DFT results

According to MS2, NbZrTiO6 in P3m1 has a density of states N(E) averaged over approximately EF ± 0.2 eV of 0.438 states/eV per atom, a spin polarization ratio near the Fermi energy of 100 % and a highest spin magnetic moment among all atomic sites of 0.622 μ_B.
At the GGA-PBE level, rhombohedral TaZrCN in R3m, No. 160 shows a density of states N(E) averaged over approximately EF ± 0.2 eV of 0.296 states/eV per atom and an avg. Fermi velocity vF of 7.631 10⁵ m/s.
According to DFT-LDA, CuCdZn4O6 in R3 has a formation energy per atom of -1.4 eV atom⁻¹.
Experiment gives AgInO2 (R-3m) a volume of 14.63 Å³/atom (diffraction). According to GGA-PBEsol, delafossite AgInO2 in R-3m has an atomic volume of 15 Å3/atom.
At the GFN1-xTB (tight binding) level, monoclinic Ga5AlP4As2 in Cm, No. 8 (remark: without LO-TO splitting) shows an ω_max(Γ) of 381 1/cm.
At the GGA-PBEsol level, tetragonal KNa2AsO4 in I-42m, No. 121 shows an isotropic shear modulus μ (Hill approximation) of 20.49 GPa, a Young's modulus (Voigt–Reuss–Hill average) of 53.06 GPa, a c11 of 100.4 GPa, a c12 of 22.37 GPa and a c13 of 33.61 GPa.
At the GGA-PBEsol level, a 2D sheet of indium(III) chloride shows an E_vac − E_CBM of 4.2 eV.
According to PET-MAD-S 1.6 (machine-learned potential), rhombohedral HfMoCSi in R3m, No. 160 has a minimum optical phonon frequency ω_min at the Γ point (imaginary modes negative) of 150.6 1/cm.
According to rVV10, trigonal ordered MoS1.5Se0.5 in P3m1, No. 156 has an atomic volume of 19 Å3/atom.
At the GGA-PBEsol level, orthorhombic TiW in Cmmm, No. 65 (shear strain of +3.6% between the [010] and [100] directions) shows a mean nearest-neighbour (NN) spacing of 2.700 Å, a shortest center-to-vertex distance in the W coordination polyhedron of 2.700 Å and a largest W–ligand distance in the first coordination shell of 2.793 Å.
At the GGA-PBEsol level, tetragonal TlInClBr in P4mm, No. 99 (remark: doubtful) shows a me* of 0.16 m₀.
According to r2SCAN meta-GGA, SnGeS3Se in P1 (remark: doubtful) has a hole effective mass mh* harmonically averaged over directions of 1.020 m₀.
At the rVV10 level, Al2B4N5As in Cm shows an atomic volume of 13 Å3/atom.
At the GGA-PBEsol level, monoclinic Cr4ZrMo3N8 in Cm, No. 8 (ε_[010] = -1.2%, uniaxial) shows a lattice parameter a of 22.11 Å, a unit-cell edge length b of 2.768 Å, a c-axis lattice parameter of 4.870 Å, a ρ_calc of 7.980 g/cm³, a mean nearest-neighbour (NN) spacing of 2.043 Å and a shortest center-to-vertex distance in the Zr coordination polyhedron of 2.185 Å.
At the DFT-LDA level, trigonal CdZnSSe in P3m1, No. 156 shows a hole effective mass mh* harmonically averaged over directions of 0.251 m₀.
At the HSE06@PBE level, PtGeO2 in P4mm shows a calculated Eg^dir of 1.914 eV.
At the GGA-PBEsol level, monoclinic Na3WN3 in Cc, No. 9 (ε_biax = +1.5% in the (010) plane) shows a calculated VBM–CBM gap of 1.6 eV.
At the GGA-PBE level, monoclinic Ti2ZrMoSi4 in Pm, No. 6 (ε_[100] = +3.6%, uniaxial) shows a density of states N(E) averaged over approximately EF ± 0.2 eV of 0.548 states/eV per atom, an E_strain of 14.34 meV per atom and a stress along the uniaxial loading direction (positive for tension) of 8.123 GPa.
According to GW (G0W0@PBE), cubic K2TaNbO6 in Fm-3m, No. 225 has a calculated Eg^dir of 2.740 eV.
At the revPBE+D3(BJ) level, wurtzite aluminum nitride (ε_biax = +0.75% in the (0001) plane) shows an E_strain of 1.608 meV per atom and a mean in-plane stress σ∥ (positive = tensile) of 3.374 GPa.
According to GGA-PBEsol, cubic CoCuAl2 in Fm-3m, No. 225 (at the lattice parameters of RhCuAl2) has a density of states N(E) averaged over approximately EF ± 0.2 eV of 0.560 states/eV per atom, an avg. Fermi velocity vF of 5.232 10⁵ m/s and a highest spin magnetic moment among all atomic sites of 0.000 μ_B.
At the MACE-MPA-0 (machine-learned potential) level, rhombohedral ordered Hf0.4Ti0.6N in R-3m, No. 166 (ε_[0001] = -0.5%, uniaxial) shows an atomic volume of 10 Å3/atom.
At the GGA-PBE level, magnesite (magnesium carbonate) (ε_[11-20] = +1.2%, uniaxial) shows a mean lateral strain ε_lat of -0.311 %.
According to GW (G0W0@PBE), tetragonal Ga4NP3 in P-4m2, No. 115 has a calculated Eg^dir of 1.039 eV.